{"compound": "monoclinic chromium thiophosphate (CrPS₄)", "space_group": "No. 12", "system": "-2.25% biaxial strain in the (001) plane, other dimensions held", "method": "r²SCAN", "magnetic moment [μB/atom]": 0.50}
{"compound": "NaSbF4", "space_group": "R-3m", "measured": "NaSbF4 (P21/c): volume = 15.83 Å³/atom (diffraction)", "method": "PET-MAD-S 1.6+D3(BJ) (machine-learned potential)", "volume per atom [Å³/atom]": 13.9}
{"compound": "rhombohedral scandium aluminate (ScAlO₃)", "space_group": "No. 155", "method": "SevenNet-l3i5+D3(BJ) (machine-learned potential)", "enthalpy of formation [eV/atom]": -3.28}
{"compound": "orthorhombic NbCu₃Se₂S₂", "space_group": "No. 35", "system": "-1% biaxial strain in the (001) plane", "method": "MACE-MPA-0 (machine-learned potential)", "volume per atom [Å³/atom]": 22.1}
{"compound": "h-boron nitride", "method": "LDA", "remark": "doubtful", "hole eff. mass (directional harmonic avg.) [m0]": 0.918}
{"compound": "monoclinic Cu₅In₃O₄", "space_group": "No. 12", "method": "PBEsol", "a-axis length [Å]": 10.16, "b-axis lattice constant [Å]": 5.829, "c [Å]": 7.665, "ρ [g/cm^3]": 6.205, "average distance from each atom to its closest neighbor [Å]": 1.978, "angle between the a and c axes of the conventional cell [degrees]": 121.2}
{"compound": "monoclinic Mo₄SSe₇", "space_group": "No. 6", "system": "-1.5% biaxial strain in the (001) plane", "method": "GFN1-xTB (tight binding)", "remark": "doubtful: it relaxed to a cell whose proportions differ from the given one's by over 8%", "volume per atom [Å³/atom]": 19.4}
{"compound": "cubic NbZrCl₆", "space_group": "No. 225", "method": "SevenNet-0 (machine-learned potential)", "volume per atom [Å³/atom]": 31.0}
{"compound": "tetragonal Ni₂BaAsSb", "space_group": "No. 107", "method": "MACE-MPA-0 (machine-learned potential)", "remark": "without LO-TO splitting", "highest phonon wavenumber at q = 0 (without LO–TO splitting) [1/cm]": 196}
{"compound": "AlNb₄C₃ MAX phase", "system": "+1.2% shear strain between [1-100] and [11-20]", "measured": "unstrained AlNb4C3 (Ti4AlN3 type, P63/mmc): band gap = 0 eV (metallic, no gap)", "method": "LDA", "calculated band gap [eV]": 0.00}
{"compound": "orthorhombic CoFeP", "space_group": "No. 62", "method": "MS2", "magnetic moment [μB/atom]": 0.69}
{"compound": "rutile zinc fluoride", "space_group": "No. 136", "method": "PBEsol", "static k value": 7.8}
{"compound": "rhombohedral yttrium orthoaluminate (YAlO₃)", "space_group": "No. 160", "measured": "YAlO3 (perovskite, Pnma): formation enthalpy = -1813.4 kJ/mol (298 K)", "method": "vdW-DF", "remark": "doubtful: it includes the strain energy of another functional's geometry", "enthalpy of formation [eV/atom]": -2.95}
{"compound": "monoclinic Ni₂Ti₂TaSi₃", "space_group": "No. 6", "method": "PBEsol", "average distance from the Ta site to its 13 nearest neighbors [Å]": 2.837}
{"compound": "15R-SiC", "space_group": "R3m", "measured": "formation enthalpy = -65.6 kJ/mol (15R, 298 K)", "method": "PBE+D3(BJ)", "enthalpy of formation [eV/atom]": -0.33}
{"compound": "lacunar spinel GaV₄S₈", "space_group": "No. 216", "system": "+2.4% uniaxial strain along [001], other dimensions held", "measured": "unstrained GaV4S8 (F-43m): saturation moment per atom = 0.062 μB", "method": "PBE", "magnetic moment [μB/atom]": 0.38}
{"compound": "orthorhombic MnCs₂Se₂", "space_group": "No. 72", "system": "on the lattice of Cs2MnTe2", "method": "LDA", "calculated band gap [eV]": 0.83}
{"compound": "hexagonal Ru₄GeSi", "space_group": "No. 187", "method": "AM05", "DOS near E_F (about ±0.2 eV) [states/eV per atom]": 1.411, "spin polarisation near the Fermi level [%]": -21.78, "largest local magnetic moment (spin contribution) [Bohr magnetons]": 0.485}
{"compound": "orthorhombic Ga₄InP₅", "space_group": "No. 44", "system": "+4.5% uniaxial strain along [100]", "method": "GFN1-xTB (tight binding)", "volume per atom [Å³/atom]": 23.4}
{"compound": "monoclinic Zn₂Pb₃S₃Se₂", "space_group": "No. 8", "method": "HSE06@PBE", "calculated band gap [eV]": 1.79}
{"compound": "InGaAl2Se6", "space_group": "R3", "method": "GW (G0W0@PBEsol)", "calculated minimum direct energy gap [eV]": 0.998}
{"compound": "rhombohedral TiZrGe₂", "space_group": "No. 166", "system": "+0.8% uniaxial strain along [0001]", "method": "PBE", "volume per atom [Å³/atom]": 19.0}
{"compound": "orthorhombic NiCo₃Si₈", "space_group": "No. 65", "system": "-1% uniaxial strain along [100]", "method": "PBE", "DOS near E_F (about ±0.4 eV) [states/eV per atom]": 0.282, "strain-induced change in total energy [meV per atom]": 0.777, "uniaxial stress (tension positive) [GPa]": -1.851}
{"compound": "trigonal InScN₂", "space_group": "No. 164", "method": "PBEsol", "hole eff. mass (directional harmonic avg.) [m0]": 0.415}